DFT results

1. PdZnIn (Cmcm): DFT-r2SCAN phonon-limited resistivity at 300 K along the best direction in r2SCAN 8.72 μΩ cm, ratio of the highest to the lowest resistivity by direction in r2SCAN 2.20, phonon-limited resistivity at 77 K by Ziman's formula in r2SCAN 2.58 μΩ cm, rise of the phonon-limited resistivity with temperature at 300 K in r2SCAN 0.344 % per K, Drude lifetime of the electrons at 300 K in r2SCAN 9.8 fs, plasma energy in r2SCAN 6.35 eV
2. GaNb4C2 (P63/mmc): DFT-r2SCAN volume 14.3 Å³/atom
3. Sr3BO3As (P63/mmc): DFT-HSE06 calculated least direct gap 3.03 eV
4. Bi6Al2Ca5 (Pbam): G₀W₀@r²SCAN narrowing of the bands at the Fermi level by G0W0 from r2SCAN -10 %, occupied bandwidth by G0W0 from r2SCAN 4.30 eV, quasiparticle weight Z at the Fermi level by G0W0 from r2SCAN 0.704
5. In5Zn (I4/mcm): DFT-r2SCAN formation energy 0.03 eV/atom
6. Ga8CoSc2 (P4/mmm): r²SCAN, from the Fermi surface mean plasma frequency 4.92 eV
7. Co3Fe8 (C2/m), (010) slab: DFT-r2SCAN work function 4.90 eV
8. Cr3RbO8 (C2/m): HSE06, on the structure from r²SCAN+U electronic permittivity 3.54
9. Cu2Ba2O3 (C2/m): DFT-r2SCAN volume 21.1 Å³/atom
10. wurtzite ZnTe (P63mc), (21-30) surface: r²SCAN+rVV10 surface energy 0.40 J/m2 [observed: ZnTe (F-43m): surface energy = 0.56 J/m² ((110) face, fracture energy, fracture experiments)]
11. CoVB3 (Cmcm), (131) slab, spin polarisation off: DFT-r2SCAN work function 4.90 eV
12. AlGa7N8 (P3m1): DFT-HSE06 volume 11.2 Å³/atom
13. VLi3S4 (P-43m): DFT-r2SCAN lattice thermal conductivity along a at 300 K by the Boltzmann equation in r2SCAN 2.59 W/(m K), lattice thermal conductivity along b at 300 K by the Boltzmann equation in r2SCAN 2.59 W/(m K), lattice thermal conductivity along c at 300 K by the Boltzmann equation in r2SCAN 2.59 W/(m K), free path beyond which half of the heat is carried at 300 K by the Boltzmann equation in r2SCAN 27.7 nm, mean lattice thermal conductivity with one isotope of each element at 300 K by the Boltzmann equation in r2SCAN 2.60 W/(m K), share of the heat-carrying phonons' scattering that is by four-phonon collisions at 300 K by the Boltzmann equation in r2SCAN 37.4 %
14. Bi2Te2Se (R-3m), temperature: 600, bands: hse06, carriers: electrons, doping: 19: AMSET without the carriers' screening of phonons (r²SCAN's bands fitted to HSE06's, without spin-orbit coupling) share of polar phonons in the pure crystal's scattering of electrons at 600 K 94 %, rate at which polar phonons scatter electrons in the pure crystal at 600 K 59.9 per ps, conductivity with 10¹⁹ electrons per cm³ at 600 K by AMSET 228 S/cm, Seebeck coefficient with 10¹⁹ electrons per cm³ at 600 K by AMSET -155 μV/K
15. CsGeB3O7 (Pna21): DFT-r2SCAN volume 13.8 Å³/atom [observed: volume = 13.69 Å³/atom (293 K, diffraction)]
16. Zn3MnSe4 (P-43m): derived from Berry phases under strain for piezoelectricity (r²SCAN+rVV10, with HSE06's ε∞) sensing figure of a clamped film 0.7 GV/m